Calculated properties

Compound; Space group; System; Method; Remark; Result; lab value
FeIrMn2; Fm-3m; +1% strain along [001], no Poisson relaxation; GGA-PBEsol; -; "mean density of states in a window of roughly ±0.2 eV centred on EF 0.964 states/eV per atom; mean carrier speed at the Fermi energy 2.921 10⁵ m/s; spin polarization ratio near the Fermi energy 80.83 %; highest spin moment of any atom 2.721 μ_B"; -
CdZn7S8; P3m1; [0001], [1-100] shear strain component = +5.4%; r²SCAN; without LO-TO splitting; maximum zone-center phonon frequency (no LO-TO splitting) 347 cm^-1; -
Mn3Pt; Pm-3m; -; GGA-PBE; not the ground state; V/N 12 Å³ per atom; volume = 14.08 Å³/atom (diffraction)
TiSSe; P3m1; -; PBE+D3(BJ); -; E_f -1.3 eV per atom; -
Te; C2/m; -; PW91; -; mean carrier speed at the Fermi energy 5.341 10⁵ m/s; -
MnFeNi4Pd2; P-4m2; -; r²SCAN; -; "mean density of states in a window of roughly ±0.2 eV centred on EF 0.505 states/eV per atom; spin polarization ratio near the Fermi energy -45.91 %; highest spin moment of any atom 3.884 μ_B"; -
ZnHgS2; P-4m2; uniaxially strained by -0.75% along [100]; GGA-PBEsol; without LO-TO splitting; maximum zone-center phonon frequency (no LO-TO splitting) 301 cm^-1; -
Hf3SiSe8; C2/m; -; PET-MAD-S 1.6 (machine-learned potential); -; "GH 39.17 GPa; Young's modulus E in the Hill approximation 97.38 GPa"; -